{"compound": "AlInGa2O4F4", "space_group": "Amm2, orthorhombic", "method": "r2SCAN meta-GGA", "electron effective mass [m₀]": 0.34}
{"compound": "PtPdAgIn", "space_group": "Pmmm, orthorhombic", "method": "HSE06 hybrid DFT", "transverse elastic wave velocity in the polycrystal [km/s]": 2.067, "elastic Debye temperature θ_D [K]": 270.2}
{"compound": "MgCo3Mn6O16", "space_group": "P3m1, trigonal", "method": "BEEF-vdW", "remark": "not the ground state", "computed E_gap [eV]": 0.00}
{"compound": "VRuCoPt", "space_group": "P-1, triclinic", "method": "r²SCAN+rVV10", "volume [Å³/atom]": 12.7}
{"compound": "Sc3ZnAl2", "space_group": "P4/mmm, tetragonal", "method": "SCAN+rVV10", "computed E_gap [eV]": 0.00}
{"compound": "PbSnSSe", "space_group": "P2/m, monoclinic", "system": "under biaxial strain of +1.6% in the (010) plane", "method": "MACE-MPA-0 (machine-learned potential)", "volume [Å³/atom]": 28.2}
{"compound": "Co3Si", "space_group": "P63/mmc, hexagonal", "system": "+2.4% axial strain along [0001] at fixed cross-section", "method": "HSE06 hybrid DFT", "remark": "without LO-TO splitting", "highest Γ-point phonon frequency [1/cm]": 358}
{"compound": "Ca2Si3", "space_group": "Immm, orthorhombic", "method": "GGA-PBEsol", "remark": "without LO-TO splitting", "highest Γ-point phonon frequency [1/cm]": 322}
{"compound": "CdSiN2", "space_group": "I-42d, tetragonal", "method": "r2SCAN meta-GGA", "volumetric mass density [g/cm³]": 5.947, "mean nearest-neighbor separation [Å]": 1.880, "a [Å]": 4.801, "cell length c [Å]": 8.164, "mean distance between the nitrogen site and the 4 closest atoms [Å]": 2.013}
{"compound": "In2LuAlSe5S", "space_group": "P1, triclinic", "method": "GGA-PBEsol", "orientationally averaged effective hole mass (harmonic average) [m₀]": 0.714, "arithmetic mean of the Voigt and Reuss shear moduli [GPa]": 26.58, "Young's modulus E in the Hill approximation [GPa]": 70.78, "max. Γ phonon freq. (computed cell) [1/cm]": 311.8, "excess enthalpy over a mechanical mixture of R3 In2LuAlS6 and R3 In2LuAlSe6 [meV atom⁻¹]": 0.165, "Voigt-Reuss-Hill Poisson ratio ν_VRH": 0.331}
{"compound": "Ge2Sn2S3Se", "space_group": "Pm", "method": "PET-OMat-S (machine-learned potential)", "remark": "doubtful: it relaxed to a cell whose proportions differ from the given one's by over 8%", "E_form [eV/atom]": -0.32}
{"compound": "BaCdTe2", "space_group": "I-4m2", "method": "GGA-PBEsol", "remark": "doubtful", "electron effective mass [m₀]": 0.33}
{"compound": "dimercury difluoride", "space_group": "I4/mmm, tetragonal", "method": "DFT-LDA", "remark": "doubtful: it relaxed to a cell whose proportions differ from the given one's by over 8%", "wavenumber of the lowest-lying optical phonon at the Brillouin zone centre (negative if imaginary) [1/cm]": 37.68}
{"compound": "AlInGa2S4Se2", "space_group": "P1", "system": "+2.4% uniaxial strain along [010], other dimensions held", "method": "r2SCAN meta-GGA", "computed E_gap [eV]": 1.12}
{"compound": "NaPtPO4", "space_group": "I4/mcm", "method": "GGA-PBEsol", "elastic stiffness c44 [GPa]": 15.58, "max. Γ phonon freq. (computed cell) [1/cm]": 1048, "Voigt-Reuss-Hill Poisson ratio ν_VRH": 0.256, "polycrystalline longitudinal sound velocity [km/s]": 3.735, "transverse elastic wave velocity in the polycrystal [km/s]": 2.139, "elastic Debye temperature θ_D [K]": 288.1}
{"compound": "BaSrCa2O8", "space_group": "C2/m, monoclinic", "method": "GGA-PBEsol", "remark": "doubtful", "electron effective mass [m₀]": 0.80}
{"compound": "CuPt4", "space_group": "I4/m, tetragonal", "system": "under biaxial strain of +1.6% in the (001) plane", "method": "r2SCAN meta-GGA", "lattice strain Δd/d_0 of the (001) planes [%]": -2.438}
{"compound": "BaAl2ZrO6", "space_group": "P-3m1", "system": "on the lattice of PbAl2ZrO6", "method": "r2SCAN meta-GGA", "computed minimum vertical band gap [eV]": 2.756}
{"compound": "beta-MoSi2", "space_group": "P6222", "system": "+1.2% biaxial strain in the (10-10) plane", "method": "BEEF-vdW", "remark": "doubtful: the gap is so narrow that the bands may be crossed or inverted", "computed minimum vertical band gap [eV]": 0.537}
{"compound": "Ge2As2Te5", "space_group": "P-3m1, trigonal", "system": "under biaxial strain of -2.4% in the (10-10) plane, other dimensions fixed", "method": "rVV10", "wavenumber of the lowest-lying optical phonon at the Brillouin zone centre (negative if imaginary) [1/cm]": -77.11}
{"compound": "Sr2CoAuC", "space_group": "P4/mmm, tetragonal", "method": "r²SCAN-L", "computed E_gap [eV]": 0.00}
{"compound": "mercury(II) selenide", "space_group": "C2, monoclinic", "lab value": "HgSe (F-43m): volume 28.07 Å³/atom (diffraction)", "method": "DFT-LDA", "volume [Å³/atom]": 24.2}
{"compound": "Sr2Ga2O5", "space_group": "C2/m, monoclinic", "system": "same cell size and shape as Sr2In2O5", "method": "HSE06 hybrid DFT", "computed E_gap [eV]": 2.74}
{"compound": "LuScN2", "space_group": "C2/m, monoclinic", "method": "BEEF-vdW", "volume [Å³/atom]": 12.6}
{"compound": "Hg2Zn3S3Se2", "space_group": "R3m, rhombohedral", "method": "GGA-PBEsol", "E_form [eV/atom]": -0.50}
{"compound": "Cr2FeCoAl8", "space_group": "I4/mmm", "method": "PET-OMat-S (machine-learned potential)", "remark": "not the ground state", "compression modulus [GPa]": 129}
{"compound": "LaAuGa6", "space_group": "P4/mmm, tetragonal", "system": "under 15 GPa pressure", "method": "PET-OMAD-S (machine-learned potential)", "volume [Å³/atom]": 16.8}
{"compound": "BaSr3AsSbBr2", "space_group": "Pm, monoclinic", "method": "HSE06 hybrid DFT", "volume [Å³/atom]": 36.9}
{"compound": "CaAl2As2", "space_group": "R-3m, rhombohedral", "method": "r2SCAN meta-GGA", "volume [Å³/atom]": 23.3}
{"compound": "Hf3VAl2C2", "space_group": "P3m1", "method": "GGA-PBEsol", "compression modulus [GPa]": 144}
{"compound": "MnIrTe", "space_group": "F-43m", "method": "optB88-vdW", "density of states within about 0.2 eV of the Fermi energy [states/eV per atom]": 0.465, "average electron speed at the Fermi level [10⁵ m/s]": 4.263, "spin polarization near the Fermi level [%]": 90.05, "max. atomic spin moment m_s [Bohr magnetons]": 3.949}
{"compound": "ScAlF6", "space_group": "Fm-3m", "method": "DD-r²SCANH", "computed minimum vertical band gap [eV]": 13.85}